(100)-oriented tetragonal In<sub>2</sub>AlSb<sub>3</sub> surface (I-4m2), 9.2 Å thick layer by DFT (LDA) => ionization potential 4.73 eV
(001)-oriented orthorhombic Ru<sub>2</sub>Rh surface (Cmcm), 10.7 Å thick layer by WC => density of states within about 0.2 eV of the Fermi level 1.320 states/eV per atom
MgCd4Se5 (R3m) by PBEsol+D3 => hole mass (harmonic mean over directions) 0.219 m_e
monoclinic antimony tribromide (SbBr<sub>3</sub>) (C2/m), 2D sheet, 4L by DFT-r2SCAN => computed band gap 2.52 eV
SrFe2As2 (I4/mmm), (101) surface, 7.5 Å film by DFT (LDA) => work function 4.00 eV
(10-10)-oriented trigonal Ta<sub>2</sub>NbC<sub>3</sub> surface (P-3m1), 5.4 Å thick layer by revPBE => computed band gap 0.00 eV
HfSn2S5Se (Cm), sheet, 1 layer by PBE+D3(BJ) => electron affinity 5.52 eV
orthorhombic NiGe (Pnma), (001) surface, 5.7 Å film by DFT-r2SCAN => work function 4.50 eV
orthorhombic TiNb<sub>2</sub>MoSi<sub>8</sub> (C222), neutral V<sub>Si</sub> (next to 1 Mo, 2 Nb, 9 Si and 2 Ti), 24-atom simulation cell by DFT-r2SCAN => mean outward shift of the defect site's first shell of neighbours -0.027 Å, largest shift of a host atom 0.102 Å
TiV2TaO8 (Pm) by DFT-PBEsol => formation energy -2.75 eV/atom
rhombohedral PbCdSe<sub>2</sub> (R-3m) by PET-OMAD-S (machine-learned potential) => lowest optical phonon at the zone centre (negative if imaginary) 62.77 cm⁻¹
tetragonal LiAgO (P-42m), neutral Li<sub>Ag</sub>, 24-atom simulation cell by HSE06+D4 => computed widest gap near the Fermi level 2.120 eV, computed gap between filled and empty levels 2.120 eV
tetragonal Ca<sub>2</sub>TeSe (P4/mmm) by DFT-PBEsol => density 4.186 g/cm³, mean distance to the nearest neighbour 3.052 Å, mean distance from Se to its 6 nearest neighbours 3.052 Å, mean distance from Te to its 6 nearest neighbours 3.052 Å
Bi2Pd (I4/mmm) by PBE+D3(BJ) => density of states within about 0.2 eV of the Fermi level 0.398 states/eV per atom, mean Fermi velocity 9.151 10⁵ m/s
hcp ruthenium metal (P6<sub>3</sub>/mmc), Co<sub>Ru</sub>, 2.78% Co doping by DFT-PBE (remark: doubtful) => net spin moment of the cell 0.799 μB, largest spin moment on one atom 0.825 μB
cubic Nb<sub>6</sub>AlGa (Pm-3) by AM05 => density of states within about 0.4 eV of the Fermi level 1.264 states/eV per atom
B1 indium(III) arsenide by DFT-PBE => formation energy -0.04 eV/atom [observed: InAs (F-43m): formation enthalpy = -58.6 kJ/mol (298 K)]
M-type yttrium tantalate, Mg<sub>Y</sub>, 1 in every 4 substituted by DFT (LDA) => net spin moment of the cell 0.923 μB, largest spin moment on one atom 0.110 μB
TiNiCd (P-62m) by DFT-r2SCAN (remark: doubtful: it relaxed to a cell whose proportions differ from the given one's by over 8%) => volume 15.4 Å³/atom
monoclinic sodium antimonite (NaSbO<sub>2</sub>) (C2/c) by vdW-DF-cx => hole mass (harmonic mean over directions) 0.899 m_e
NaBiTe2 (R3m), (11-20) surface, 10.5 Å film by DFT-r2SCAN => ionization potential 5.13 eV
rhombohedral Si<sub>5</sub>Ge<sub>4</sub>Sn (R3m) by GFN1-xTB (tight binding) => elastic constant C44 29.82 GPa, Poisson's ratio (Hill average) 0.299, Vickers hardness (empirical estimate) 5.146 GPa
Co<sub>3</sub>Pd<sub>2</sub>, thin (001)-oriented layer, approximately 8 Å thick, {210} in cubic notation by DFT-PBEsol => lattice constant a 3.655 Å, lattice constant b 8.175 Å, mean distance to the nearest neighbour 2.441 Å, height between the outermost atoms 7.267 Å
Ga2TeSe (R3m), sheet, 1 layer by DFT-HSE06 => computed band gap 2.06 eV [observed: GaTe0.5Se0.5 (alloy, monoclinic, C2/m): band gap = 1.8 eV (nanostructure, photoluminescence)]
NbW3S8 (Cm), sheet, 2 layers by r2SCAN+D3(BJ) => mean distance to the nearest neighbour 2.410 Å, height between the outermost atoms 9.168 Å, mean spacing of the layers 6.062 Å
orthorhombic AgCoGaO<sub>3</sub> (Pmn2<sub>1</sub>) by DFT-PBE => formation energy -0.85 eV/atom
tetragonal dinickel boride (Ni<sub>2</sub>B) (I4/mcm), (101) face, 6.5 Å thick layer by DFT-PBE => surface energy 2.25 J/m2
TiTaGe2Si2 (F222), (110) surface, 4.2 Å film by DFT-r2SCAN (remark: doubtful: it includes the strain energy of another functional's geometry) => surface energy 1.29 J/m2
(100)-oriented orthorhombic WMoN<sub>2</sub> surface (Pmm2), 10.0 Å thick layer by DFT-PBEsol => mean distance to the nearest neighbour 2.123 Å, distance between the film's outermost nuclei 8.406 Å, shortest distance between two atoms 2.067 Å
(010)-oriented orthorhombic Al<sub>2</sub>GaAs<sub>3</sub> surface (Imm2), 12.2 Å thick layer by SCAN => computed smallest direct gap 1.932 eV
Ni (Fm-3m), (111) surface, 6.1 Å film by WC => surface energy 2.26 J/m2 [observed: Ni (Fm-3m): mean surface energy = 2.28 J/m² (crystal-vapor)]
tetragonal Ti<sub>5</sub>CoIn<sub>2</sub>N<sub>2</sub> (I4/mmm) by DFT-PBEsol (remark: not the ground state; doubtful: the cell and its end members may not have kept one structure) => energy of mixing from Ti3InN and Co3InN in the Pm-3m structure -6.762 meV/atom